DFT results

| compound | space group | functional | result | lab value |
|---|---|---|---|---|
| manganese cobalt nickel antimonide Mn2CoNiSb2 | P-4m2, no. 115 | r²SCAN | calculated band-gap energy 0.00 eV | - |
| sodium copper sulfide Na4Cu2S3 | Cm, no. 8 | r²SCAN | net magnetic moment μ 0.00 Bohr magnetons per atom | - |
| BaHgGeSe4 | I-4 | PBE | formation energy -0.82 eV/atom | - |
| silver gold oxide AgAuO2 | I41/amd, no. 141 | r²SCAN+rVV10 | crystal density 9.04 g cm⁻³; cohesive energy 3.23 eV/atom | - |
| Br1 Cu1 O2 Pb1 | Cmmm, no. 65 | r²SCANh | net magnetic moment μ 0.00 Bohr magnetons per atom | - |
| KBeNbO4 | P63 | r²SCAN | volume 15.5 A^3/atom | - |
| lutetium manganese aluminum carbide Lu10Mn12AlC18 | I-43m, no. 217 | r²SCAN | formation energy -0.37 eV/atom | - |
| Np2 S1 Se4 | P42/nmc, no. 137 | r²SCAN+rVV10 | largest atom-resolved magnetic moment 3.42 μB; saturation magnetization 0.52 T; magnitude of the spin polarization at the Fermi level 87 %; energy by which FM order is favored over the best competing order 31 meV per magnetic atom | - |
| gamma-Cu3Sn | Fm-3m | r²SCAN | volume 14.1 A^3/atom | Cu3Sn (Cmcm): volume 14.29 Å³/atom (293 K, diffraction) |
| inverse perovskite Ti3InC | - | PBE | formation energy -0.56 eV/atom | - |
| lithium manganese chromium fluoride LiMnCrF6 | P42nm, no. 102 | r²SCAN+U | calculated min. direct gap 3.32 eV | - |
| strontium rhodium antimonide SrRh2Sb2 | P4/nmm, no. 129 | PBEsol | calculated band-gap energy 0.00 eV | - |
| calcium nickel fluoride Ca2Ni3F12 | R-3, no. 148 | r²SCAN+U | crystal density 3.71 g cm⁻³; formation energy ΔE_cp relative to the most competing phases 10 meV atom⁻¹ | - |
| CaGeN | P4/nmm | r²SCAN | crystal density 4.42 g cm⁻³; formation energy ΔE_cp relative to the most competing phases 31 meV atom⁻¹; cohesive energy 4.36 eV/atom; D(E_F) 0.17 per eV per atom | - |
| rubidium palladium iodide Rb2PdI4 | P4/mmm, no. 123 | r²SCAN+rVV10 | volume 44.0 A^3/atom | - |
| LiCr3O8 | Pnnm | r²SCAN+U | formation energy -1.92 eV/atom | - |
| cesium lanthanum oxide CsLaO2 | P63/mmc, no. 194 | r²SCAN+rVV10 | formation energy -2.87 eV/atom | - |
| intermetallic HfBe2 | P6/mmm, no. 191 | PBE | calculated band-gap energy 0.00 eV | - |
| BaAg2SnS4 | I222 | HSEsol | calculated band-gap energy 1.25 eV | band gap 1.77 eV (orthorhombic, single crystal) |
| intermetallic Y9Co2Zn8 | Cmmm, no. 65 | r²SCAN | formation energy -0.31 eV/atom | - |
| lithium copper iron fluoride LiCuFeF6 | P42nm, no. 102 | r²SCAN+U | net magnetic moment μ 0.44 Bohr magnetons per atom | - |
| molybdenum oxide MoO3 | P63/m, no. 176 | r²SCAN+rVV10 | bulk modulus B_0 44 GPa | - |
| intermetallic Au2ZnAl | P-3m1, no. 164 | PBE | crystal density 10.77 g cm⁻³; formation energy ΔE_cp relative to the most competing phases 105 meV atom⁻¹; cohesive energy 2.87 eV/atom; D(E_F) 0.31 per eV per atom | - |
| AsTe2 | C2 | r²SCAN+rVV10 | volume 32.2 A^3/atom | - |